Computed values

| Formula | Space group | Theory | Volume [Å³/atom] | measured |
|---|---|---|---|---|
| bismuth copper oxytelluride | P4/nmm, tetragonal | DFT (r2SCAN) | 19.6 | - |
| Lu4Zr3O12 | P-1 | DFT (r2SCAN) | 12.7 | - |
| LiGaGe2N4 | Pc | hybrid DFT (HSE06) | 11.0 | - |
| gallium monophosphide | P63/mmc, hexagonal | DFT (r2SCAN) | 16.9 | GaP (F-43m): volume = 20.24 Å³/atom (diffraction) |
| CdBaGeS4 | Fdd2, orthorhombic | r2SCAN+rVV10 | 26.4 | - |
| barium mercury tin phosphide BaHgSnP2 | Cc, monoclinic | r2SCANh | 27.2 | - |
| palladium telluride Pd7Te3 | C2/m, monoclinic | DFT (r2SCAN) | 17.9 | - |
| magnesium copper phosphide MgCu4P2 | P42/mnm, tetragonal | DFT (r2SCAN) | 13.5 | - |